Calculated properties

low quartz (O2Si), at a pressure of 3 GPa | LDA | atomic volume 11.3 A^3/atom; vs expt.: O2Si (P3221) at ambient pressure: volume 12.55 Å³/atom (diffraction)
Hf3OZr in Pm-3m, #221 | GGA-PBEsol (remark: without LO-TO splitting) | maximum zone-center phonon frequency (no LO-TO splitting) 457 1/cm
AgTl2GaF6 in P-3m1 | r²SCAN+SOC | atomic volume 18.3 A^3/atom
CsRbS in P4_2/mmc, #131 | GGA-PBEsol | minimum optical phonon frequency ω_min at the Γ point (imaginary modes negative) 39.77 1/cm | mean clamped-ion dielectric constant 3.471 | long-wavelength index of refraction (isotropic average) 1.863
RbLiZnS2 in C2/c | r²SCAN+D4+SOC | atomic volume 22.0 A^3/atom
InO3Sb in R3m, #160, at a pressure of 3 GPa | HSE06 | theoretical smallest direct gap 4.896 eV
AgMgSr in P4/nmm, #129, in the SrMgZn lattice | r²SCAN+SOC | electronic DOS in a window of about ±0.2 eV centered on the Fermi energy 0.620 states/eV per atom
AlLa2Si in Pmc2_1, #26 | HSEsol+SOC | electronic DOS in a window of about ±0.2 eV centered on the Fermi energy 0.736 states/eV per atom
CaCdAsH in P63mc, +0.5% uniaxial strain along [11-20] | r²SCAN | E_strain 0.131 meV per atom | uniaxial stress (+ tensile, − compressive) 0.415 GPa
ordered Mg0.2Zn0.8Se in R3m, #160 | PET-OMAD-S+D3(BJ) (machine-learned potential) | elastic stiffness coefficient c44 18.73 GPa | Voigt-Reuss-Hill Poisson ratio ν_VRH 0.335 | longitudinal wave speed c_L in a polycrystal 4.320 km/s | aggregate shear-wave velocity V_S 2.154 km/s | Θ_D (elastic) 255.4 K
ordered GaP0.5Sb0.5 in R3m, #160, -1.2% uniaxial strain parallel to [0001] | GGA-PBEsol | theoretical VBM–CBM gap 0.00 eV
BaNa2Sb2Sr in P-4m2, #115 | r²SCAN+D3(BJ) | average electron effective mass 0.35 m_0
InMg2Rh3 in Cmmm, #65 | optB88-vdW | theoretical VBM–CBM gap 0.00 eV
L12 Ni3Fe in Pm-3m, -3% uniaxial strain along [110] | SevenNet-0 (machine-learned potential) | E_strain 5.209 meV per atom | uniaxial stress (+ tensile, − compressive) -5.541 GPa
Ta2RhSi2 in P4/mbm | GGA-PBEsol | K_0 233 GPa
CuRu4Ta3 in Pmmm, #47, +4.5% strain along the [001] axis, no transverse cell relaxation | r²SCAN (remark: without LO-TO splitting) | maximum zone-center phonon frequency (no LO-TO splitting) 215 1/cm